1. moschelite (mercurous iodide), at 1 GPa: PBE0@PBE calculated band gap 2.50 eV [experiment: HgI (I4/mmm): band gap = 2.37 eV (at 300 K, by optical absorption, on a single crystal)]
2. Ge2NbNiSi2 [F222]: DFT (LDA) (remark: doubtful: it includes the strain energy of another functional's geometry) ΔE_f -0.07 eV atom⁻¹
3. CHfNV [P4/mmm]: RPBE calculated band gap 0.00 eV
4. MoNi [P4/mmm]: DFT-r2SCAN (remark: doubtful: it includes the strain energy of another functional's geometry) ΔE_f 0.13 eV atom⁻¹